{"formula": "Mn₂TiSnO₆", "sg": "R3", "xc": "rigid-ion Morse (force field)", "elastic tensor component C44 [GPa]": 95.03, "ν_VRH": 0.273, "polycrystalline longitudinal sound velocity [km/s]": 7.347, "S-wave velocity of the polycrystalline material [km/s]": 4.105, "θD from elastic constants [K]": 606.6}
{"formula": "TaW₃N₄", "sg": "Amm2", "case": "(001)-plane biaxial strain: +1%", "xc": "GGA-PBE", "unit cell dimension a [Å]": 2.922, "lattice constant b [Å]": 5.861, "unit-cell parameter c [Å]": 9.952, "ρ [g/cm3]": 15.36, "average nearest-neighbour interatomic distance [Å]": 2.211, "minimum first-shell coordination distance d_min of N [Å]": 2.203}
{"formula": "MnFe2PtCo8", "sg": "Pmm2", "xc": "DFT-LDA", "density of states within about 0.4 eV of the Fermi energy [states/eV per atom]": 1.598, "spin polarisation of the electronic states near the Fermi level [%]": 11.07, "largest local magnetic moment (spin contribution) [μ_B]": 2.375}
{"formula": "W3SnS6Se2", "sg": "Pm", "xc": "optB88-vdW", "density of states within about 0.4 eV of the Fermi energy [states/eV per atom]": 0.188}
{"formula": "InGaAlP3", "sg": "Imm2", "xc": "GFN1-xTB (tight binding)", "atomic volume [Å3/atom]": 23.1}
{"formula": "AuGaCl₄", "sg": "C2/m", "xc": "PBE+D3(BJ)", "theoretical smallest valence-to-conduction band gap at the same k-point [eV]": 1.293}
{"formula": "orthorhombic tridymite (SiO2)", "sg": "C2221", "case": "-1.2% biaxial strain in the (001) plane", "xc": "mBJ", "theoretical band gap Eg [eV]": 8.74, "measured": "unstrained SiO2 (phase not stated): band gap 8.95 eV"}
{"formula": "ZrP₂", "sg": "P6/mmm", "case": "at the lattice parameters of YP₂", "xc": "DFT-LDA", "density of states within about 0.2 eV of the Fermi energy [states/eV per atom]": 0.559, "average vF [10⁵ m/s]": 7.239}
{"formula": "ordered PtSi₀.₅Ge₀.₅", "sg": "Pmc2₁", "case": "(001)-plane biaxial strain: -0.5%", "xc": "GGA-PBE", "atomic volume [Å3/atom]": 16.1}
{"formula": "rhombohedral ScCuO₂", "case": "external pressure of 1.5 GPa", "xc": "GGA-PBEsol", "CBM effective mass [m₀]": 0.64}
{"formula": "CoB", "sg": "Cmcm", "case": "under uniaxial strain of +2.4% in the [100] direction", "xc": "rev-vdW-DF2", "remark": "without LO-TO splitting", "highest-frequency Γ mode without LO–TO splitting [cm⁻¹]": 693}
{"formula": "AlB₃N₄", "sg": "Imm2", "case": "external pressure of 4.5 GPa", "xc": "PBE+D3", "remark": "doubtful", "harmonic average of the effective mass of holes over crystal directions [m₀]": 1.197}
{"formula": "InS", "sg": "C2/m", "xc": "revPBE+D3(BJ)", "remark": "without LO-TO splitting", "highest-frequency Γ mode without LO–TO splitting [cm⁻¹]": 298, "measured": "InS (Pnnm): highest zone-centre phonon 317.6 cm⁻¹ (single crystal, 300 K, Raman scattering)"}
{"formula": "orthorhombic ZnSiN₂", "case": "(010)-plane biaxial strain: -1%", "xc": "HSE06@PBE", "theoretical smallest valence-to-conduction band gap at the same k-point [eV]": 5.059}
{"formula": "HfSnO₄", "sg": "Cmmm", "case": "under uniaxial strain of +1% in the [001] direction", "xc": "GGA-PBE", "atomic volume [Å3/atom]": 12.7}
{"formula": "rhombohedral Ca₃SiO₅", "xc": "HSE06@PBE", "theoretical smallest valence-to-conduction band gap at the same k-point [eV]": 4.847}